crystal; symmetry; system; functional; remark; result; expt.
PtSi2; Pnnm; -; DFT-HSE06; -; volume 16 Å³/atom; -
hexagonal LaFCl2; P63/mmc, #194; (0001) plane strained biaxially by -1.6%; rev-vdW-DF2; doubtful: two programs disagree under rev-vdW-DF2; computed band gap 4.4 eV; -
orthorhombic Sc2CoRh3Sn2; Fmmm, #69; -; r2SCAN+rVV10; -; density of states within about 0.2 eV of the Fermi level 0.572 states/eV per atom; -
orthorhombic Ni3Sb2; Ibam, #72; -; HISS; -; computed band gap 0.0 eV; -
CoPt3; Pm-3m; +2% biaxial strain in the (110) plane, other dimensions held; AM05; -; net magnetic moment 0.7 μB/atom; unstrained Co0.25Pt0.75 (Pm-3m): saturation moment per atom 0.61 μB
orthorhombic PbNb6O16; Amm2, #38; -; r2SCANh; -; computed band gap 2.9 eV; -
CuMn2InTe4; I-42m; -; r2SCAN+rVV10; -; computed band gap 1.3 eV; -
cubic TiCo4Cu; F-43m, #216; with the lattice vectors of TiCo4Pt; rev-vdW-DF2; -; net magnetic moment 0.7 μB/atom; -
EuMgSb; I4/mmm; -; MACE-MPA-0 (machine-learned potential); -; formation energy -0.7 eV/atom; -
CuAl3P2Se2; P-4m2; -; PBEsol+U+SOC; -; volume 21 Å³/atom; -
CoPt2Ni5; I4/mmm; -1.5% uniaxial strain along [001]; DFT-PBEsol; -; net magnetic moment 0.7 μB/atom; -
tetragonal Ag3YGa2Se6; I-4, #82; -; DFT-HSE06; -; formation energy -0.8 eV/atom; -
C4H3BrN2; P21/c; at 1 GPa; r2SCAN+D3(BJ); -; volume 11 Å³/atom; C4H3BrN2 (P21/c) at ambient pressure: volume 12.61 Å³/atom (193 K, diffraction)
tetragonal Co3Al2; P4/mmm, #123; -; DFT (LDA); doubtful: it includes the strain energy of another functional's geometry; formation energy -0.5 eV/atom; -
trigonal PdAuBi2; P-3m1, #164; under 2 GPa pressure; DFT (LDA); -; volume 23 Å³/atom; -
rhombohedral KRhF6; R-3, #148; -; BEEF-vdW; -; "density of states within about 0.2 eV of the Fermi level 0.870 states/eV per atom; spin polarisation near the Fermi level -100 %; largest spin moment on one atom 1.172 μB"; -